With DFT-PBEsol, we obtain for HgZn3Te4 in P-43m a calculated E_g of 0.65 eV.
With DFT (LDA), we obtain for Hf2ZrSSe5 in Cm (biaxial ε_∥ = +2%, (001) plane) a calculated E_g of 0.52 eV.
As measured, unstrained GeS2 (amorphous, glass) has an optical gap of 3.2 eV (approximate). Calculations on germanium(IV) sulfide (GeS2) in Fdd2 (+3% [001]/[010] shear strain) with PBE0 yield a calculated E_g of 4.32 eV.
With DFT-HSE06, we obtain for Zr3CdC in Pm-3m (lattice parameters set to Zr3InC values) a calculated E_g of 0.00 eV.
With DFT (LDA), we obtain for Rb2NaGaI4 in P2/m (at 1 GPa) a calculated E_g of 2.68 eV.
Calculations on MgTa2Ti in P4/mmm with HISS+SOC yield a calculated E_g of 0.00 eV.
As measured, GeO2 (rutile, P42/mnm) has a band gap of 4.68 eV (10 K, optical absorption). With HISS, we obtain for germania (GeO2) in Pna21 a calculated E_g of 6.98 eV.
With DFT-HSE06, we obtain for Mg3Mn2HgSe6 in P3m1 (on the lattice of Mg3Mn2HgS6) a calculated E_g of 1.83 eV.
Calculations on iron distannide (FeSn2) in Fmmm with DFT-r2SCAN yield a calculated E_g of 0.00 eV.
Measurements on ZnTe (cubic, F-43m) find a band gap of 2.26 eV (300 K). With DFT-HSE06, we obtain for zinc telluride (ZnTe) in P3m1 a calculated E_g of 2.25 eV.
With rVV10, we obtain for Zr3TiSe2Te6 in P2/m (-1% biaxial strain in the (001) plane) a calculated E_g of 0.00 eV.
Experiment gives CsBr (Pm-3m) a band gap of 7.3 eV. With B1WC, we obtain for NaCl-type cesium bromide a calculated E_g of 5.51 eV.